B3 aluminum arsenide, single point on the r2SCAN geometry | r²SCAN with independent particles and G0W0's gap, where absorption reaches 1 per μm (remark: by direct transitions alone, 0.78 eV above the indirect gap) | computed optical band gap: 3.23 eV; vs observed: band gap 2.16 eV
empressite (AgTe), single point on the r2SCAN geometry | DD-r²SCANH (remark: without spin–orbit coupling, which may invert its bands) | computed energy gap: 0.77 eV; vs observed: band gap 0.73 eV (orthorhombic)
rock-salt thorium monocarbide | LAK | cell volume per atom: 19.8 Å^3/atom
spinel cadmium chromite in No. 227 | r²SCAN+rVV10 (remark: in its own antiferromagnetic order) | magnetic moment: 0.00 μB per atom
Fe₃Al₂Si₄ in No. 63 | BLYP | μ_spin(Fe): 0.00 μB
InSb₂S₄Cl in No. 12, r2SCAN+rVV10 optimized structure | r²SCANh | computed direct gap Eg^dir: 2.30 eV; vs observed: band gap 1.8 eV (UV-vis diffuse reflectance)
Mg₇Si₄O₁₄(OH)₂ in No. 5 | DFT (LDA) | cell volume per atom: 9.0 Å^3/atom; vs observed: Mg7Si4O14(OH)2 (Pmma): volume 9.28 Å³/atom (diffraction)
filled skutterudite PrRu₄P₁₂ | RPBE | a: 8.145 Å; vs observed: a = 8.052 Å (filled skutterudite)
EuO in Fm-3m | AM05 | a: 4.974 Å; vs observed: a = 5.15 Å (NaCl type)
orthorhombic nickel monosilicide in No. 62 | r²SCANh | C33: 263 GPa | C44: 133 GPa | C66: 148 GPa
indium(I) iodide (InI) in No. 63, r2SCAN+rVV10 optimized structure | DD-r²SCANH with spin-orbit coupling | computed energy gap: 1.62 eV
PtHg in P4/mmm | AM05 | longitudinal velocity of sound: 3.50 km s⁻¹ | vT: 1.50 km s⁻¹ | ΘD: 195 K; vs observed: PtHg (tetragonal, P4/mmm): Debye temperature 206 K (from recoil-free fraction, in two-phase PtHg/Hg2Pt sample, 199Hg Mössbauer spectroscopy)
cubic cesium sodium iron chloride | r²SCAN+rVV10 | formation energy: -1.92 eV atom⁻¹
GdCd4O(BO3)3 in Cm | DFT (LDA) | a: 7.808 Å | unit-cell parameter b: 15.443 Å | c-axis length: 3.478 Å | interaxial angle β: 99.85 deg
tetragonal trinickel phosphide | PET-OMATPES (a learned potential that was trained on r²SCAN), at its own relaxed structure and not DFT's | formation energy: -0.43 eV atom⁻¹; vs observed: formation enthalpy -220 kJ/mol
α-beryllium hydride in No. 72 | revPBE | computed energy gap: 5.75 eV